Compound  Space group  Case  experimental value  Method  Remark  Result
In3GaAs2Bi2  P-4m2, #115  -  -  PBE  without LO-TO splitting  top optical phonon 189 cm⁻¹
Al4SbAs3  P-43m  -1.5% uniaxial strain along [001]  -  GFN1-xTB (tight binding)  -  energy relative to the unstrained cell 0.652 meV/atom; uniaxial stress, positive in tension -0.597 GPa
K2TaAsO6  Fm-3m, #225  -  -  r2SCAN  -  volume 11.4 Å³ per atom
Pb2Zr2N3I3  Pmm2, #25  -  -  PBE  -  density 5.974 g/cm³; mean distance to the nearest neighbour 2.573 Å; lattice constant a 4.810 Å; lattice constant b 14.13 Å; lattice constant c 4.169 Å; mean distance from the I site to its first shell of neighbours 3.510 Å
ordered AlSe0.5S0.5  -  ultrathin sheet  -  r2SCAN  -  ionization potential 6.20 eV
CaBPF10  P-62m, #189  -  -  PBE0@PBE  -  calculated band gap 10.57 eV
half-Heusler YPdBi  F-43m  -  -  r2SCAN  without LO-TO splitting  top optical phonon 158 cm⁻¹
VTiCN  R3m, #160  under uniaxial strain of +1% in the [1-100] direction  -  PBEsol  -  density of states within about 0.2 eV of the Fermi level 0.417 states/eV per atom; mean Fermi velocity 4.358 10⁵ m/s; energy relative to the unstrained cell 1.435 meV/atom; uniaxial stress, positive in tension 4.950 GPa
rock-salt ZrN  -  -  density 7.349 g/cm³ (NaCl type, X-ray density), a = 4.578 Å  PBE  -  density 7.199 g/cm³; mean distance to the nearest neighbour 2.298 Å; lattice constant a 4.596 Å; mean distance from the Zr site to its 6 nearest neighbours 2.298 Å
InB2N3  C2/m, #12  -  -  rVV10  -  density 4.400 g/cm³; mean distance to the nearest neighbour 1.565 Å; lattice constant a 13.48 Å; lattice constant b 2.691 Å; lattice constant c 8.585 Å; β of the conventional cell 120.1 °
MoS2  -  ultrathin sheet, -0.8% in-plane uniaxial strain perpendicular to the shortest lattice vector  -  SevenNet-l3i5 (machine-learned potential)  without LO-TO splitting  top optical phonon 469 cm⁻¹
LaLi2In  Fm-3m, #225  at p = 1 GPa  -  PET-OMat-S (machine-learned potential)  -  lowest optical phonon at the zone centre (negative if imaginary) 98.09 cm⁻¹